Computed values

| Formula | Symmetry | Case | Method | Remark | Result | observed |
|---|---|---|---|---|---|---|
| CsO6TeV | Imma, #74 | - | HSE | - | computed band-gap energy 2.87 eV | - |
| (111) BCY surface | C2/m, #12 | - | r²SCAN | - | electron work function 2.92 eV | - |
| W2B | I4/m | - | r²SCAN | - | V/N 12.3 Å^3/atom | W2B (I4/mcm): volume 12.26 Å³/atom (diffraction) |
| Ir2NiTi | Cmmm, #65 | - | r²SCAN | - | net spin moment 0.00 μB per atom | - |
| K2MnCr2Se6 | C2/m | (131) surface | r²SCAN | - | E_surf 0.36 J m⁻² | - |
| FeGaO3 | R-3, #148 | - | r2SCAN+U | - | volumetric mass density 5.78 g/cm3 | FeGaO3 (orthorhombic, Pna21): density 5.53 g/cm³ (single crystal, X-ray density, Ga(2-x)Fe(x)O3 with x near 1, X-ray diffraction) |
| AlNi7 | I4/mmm, #139 | gap: HSE06 | Meep, on PBEsol | - | mask-induced best-focus difference between two pitches 9.8 nm; image contrast of the mask's dense lines 93.8 % | - |
| CuGaS4Zn2 | I-42m, #121 | - | r2SCAN+rVV10 | - | volumetric mass density 4.32 g/cm3; signed distance to the hull of all other phases (positive above) 3 meV atom⁻¹; atomization energy per atom 3.69 eV per atom | - |
| Sc2SiTe | R-3m, #166 | - | Boltzmann equation in the hybrid HSE06 | without scattering by electrons; metallic, and in good metals electrons carry most of the heat; the lattice part leaves out scattering by electrons, so may be too high | electronic part of the thermal conductivity (WF law, r2SCAN, 300 K) 34.00 W/m·K; κ_ph anisotropy ratio (max/min, 300 K, HSE06-BTE) 1.01; smallest eigenvalue of κ_lat (HSE06, phonon BTE, T = 300 K) 8.17 W/m·K; mean phonon thermal conductivity at room temperature from Boltzmann transport with the HSE06 hybrid functional 8.25 W/m·K; HSE06 mean lattice thermal conductivity κ_lat at room temperature including boundary scattering in 20 nm grains 3.44 W/m·K | - |
| As4Si2Sr3 | C2/c, #15 | gap: HSE06, wavelength: 589, thickness: 500 | r²SCAN | - | computed Kane energy at the minimum direct band gap 0.00 eV | - |
| AsSe2Y3 | Immm, #71 | - | anisotropic Eliashberg theory in r2SCAN | - | anisotropic Migdal–Eliashberg critical temperature T_c (r²SCAN, SOC-corrected where applicable) 0.2 K | - |
| AgIn2AsS2 | I-4m2 | - | r²SCAN | - | bulk modulus B_0 58 GPa | - |
| rock-salt BaO | Fm-3m, #225 | - | r²SCAN | - | V/N 21.7 Å^3/atom | - |
| (021) Ag2I4Te surface | C2/m, #12 | - | r2SCAN+rVV10 | perhaps lowered by a distortion | E_surf 0.09 J m⁻² | - |
| (301) Ge6N8Sr surface | Imm2, #44 | - | r²SCAN | may be polar | E_surf 1.60 J m⁻² | - |
| AlGa2Te3 | C2/m, #12 | - | r²SCAN | - | ε_∞ (r2SCAN) 7.36 | - |
| Cl8Mn3Na | C2/m, #12 | - | r2SCAN+rVV10 | the magnetic order is undecided | net spin moment 0.49 μB per atom | - |
| defect chalcopyrite CdIn2Te4 | I-4 | - | r2SCAN+rVV10 | - | net spin moment 0.00 μB per atom | - |
| GeSSc2 | R-3m, #166 | - | Boltzmann equation in r2SCAN | without scattering by electrons; metallic, and in good metals electrons carry most of the heat; the lattice part leaves out scattering by electrons, so may be too high | electronic part of the thermal conductivity (WF law, r2SCAN, 300 K) 28.00 W/m·K; ratio of κ_L in the most conductive direction to that in the least conductive at room temperature (Boltzmann transport, r²SCAN) 1.02; lattice thermal conductivity along the least conductive direction at room temperature (BTE, r2SCAN) 13.50 W/m·K; isotropic average of the lattice thermal conductivity at room temperature at the r2SCAN level 13.67 W/m·K | - |
| AgDyTe2 | P-42_1m, #113 | - | r²SCAN | - | maximum eigenvalue of the hole effective-mass tensor 0.52 mₑ; VB1–VB2 splitting at the VBM 0.21 eV; smallest energy separation to the next band among states near the valence band maximum 0.14 eV; energy separation between the VBM and the opposite-spin valence band edge 0.00 eV | - |
| P6Pd5Sr4Zn | C2/m, #12 | - | r²SCAN | - | V/N 19.3 Å^3/atom | - |
| SbSe4Y5 | Immm, #71 | - | r²SCAN | - | V/N 25.1 Å^3/atom | - |
| Ag2MgSiS4 | I-42m | - | HSE | - | computed band-gap energy 2.64 eV | - |
| PdGeF6 | R-3 | (11-23) surface | r²SCAN | - | E_surf 0.61 J m⁻² | - |
| H2Li2Pd | I4/mmm, #139 | - | r²SCAN | - | V/N 9.8 Å^3/atom | - |
| Fe13Pb2 | P-1 | (010) surface | r²SCAN | - | electron work function 4.24 eV | - |
| AgInSnSe4 | I-4 | - | r2SCAN, of the electrons alone, at long wavelengths | - | birefringence Δn 0.017; refractive index n 2.805 | - |
| MoO6Sb2 | P-1, #2 | - | DD-RSH-CAM with spin-orbit coupling | - | computed energy by which the lowest direct gap exceeds the band gap with the DD-RSH-CAM functional 0.00 eV | - |
| 3R-NbSe2 | R3m, #160 | - | rev-vdW-DF2 | - | computed band-gap energy 0.00 eV | NbSe2 (trigonal prismatic polymorph): band gap 0 eV (a metal, no gap) |
| zinc-blende MgSe | F-43m, #216 | - | r2SCAN with the gap of HSE06, with independent particles | - | maximum principal long-wavelength index of refraction 2.08; oscillator energy in the single-oscillator model of refractive index dispersion 6.9 eV | - |
| GeIn4Se4 | Pa-3, #205 | - | r²SCAN | - | formation energy from the elements -0.59 eV per atom | - |
| As3Ca3Ga | Pnma, #62 | - | DD-r2SCANH with spin-orbit coupling | - | computed band-gap energy 1.14 eV | - |